Computed values

RPBE+D3 predicts that the (100) surface of calcium beryllium germanide CaBe2Ge2 (P4/nmm) (film thickness 7.9 Å) (remark: doubtful) has a density of states N(E) averaged over approximately E_F ± 0.2 eV of 0.266 states/eV per atom. rev-vdW-DF2 gives the (110) surface of rock-salt YSb (Fm-3m) (10.8 Å film) a density of states N(E) averaged over approximately E_F ± 0.2 eV of 0.340 states/eV per atom. DFT-PBE gives a neutral Ge vacancy (6-fold site) in Ge3Si3N8 (R-3m) (28-atom cell) (remark: doubtful) a net μ_spin per cell of 4 μ_B. DFT-PBE gives a Ga3N2As(100) slab (I-4m2) (film thickness 3.5 Å) an electron work function of 3.9 eV. DFT-PBEsol gives Ru incorporated on the Re sublattice (site 2 of 4) in molybdenum rhenium selenide MoRe2Se4 (P1) (1-in-8 replacement) a ΔE_sub of 0.7 eV. rVV10 predicts that the titanium niobium silicide TiNbSi4 (F222) has a density of states N(E) averaged over approximately E_F ± 0.4 eV of 0.281 states/eV per atom. PET-OMat-S+D3(BJ) (machine-learned potential) predicts that a neutral Cd interstitial in defect chalcopyrite CdIn2Te4 (I-4) (pure-element reservoirs, 35-atom supercell) has a formation enthalpy of 0.4 eV. DFT (LDA) gives the (110) surface of SnGe (F-43m) (8.6 Å film, hydrogen-capped) a CBM depth below vacuum of 4.0 eV. HSE06@PBE gives an isolated sheet of Sb2S3 (R-3m) (2-layer slab) a computed electronic band gap of 0.8 eV. In experiments on bulk Sb2S3 (orthorhombic, Pnma), the band gap is 1.72 eV (298 K, direct). r2SCAN+rVV10 predicts that In3AlGa2S3Se3 (Cm) (remark: doubtful: it includes the strain energy of another functional's geometry) has a ΔE_mix vs. P3m1 InGaSSe and P3m1 InAlSSe of -2.360 meV atom⁻¹. DFT-PBE gives Sb incorporated on the Cd sublattice in ordered Cd0.5Zn0.5Te (P-4m2) (1-in-8 replacement) a length of lattice vector a of 4.511 Å, a cell length c of 6.549 Å, an avg. dopant–NN distance (4 neighbors) of 3.016 Å and a relative variation of the volume per atom of 1.997 %. DFT-PBE gives Nb4C3 (R-3m) (remark: doubtful: it includes the strain energy of another functional's geometry) a ΔH_f of -0.6 eV atom⁻¹. DFT (LDA) predicts that the (11-20) surface of A-type Y2O3 (P-3m1) (9.2 Å film) has a CBM depth below vacuum of 1.9 eV. In experiments on Y2O3 (Ia-3), the electron affinity is 1.84 eV. PBE+D3(BJ) gives Cu3TeS3Cl (R3m) a V/N of 20 Å³/atom. As measured, Cu3TeS3Cl (R3m) has a volume of 20.25 Å³/atom (diffraction). PET-MAD-S 1.6+D3(BJ) (machine-learned potential) gives a neutral Te monovacancy (site 6 of 9) in Bi2Sb4Te9 (P1) (pure-element reservoirs, 30-atom supercell) a formation enthalpy of 1.8 eV. DFT-PBE gives a (001) film of NiFe (about 9 Å thick ({110} on the underlying cubic axes), with Ru for the outermost Fe) a net magnetic moment μ of 1.4 μ_B/atom.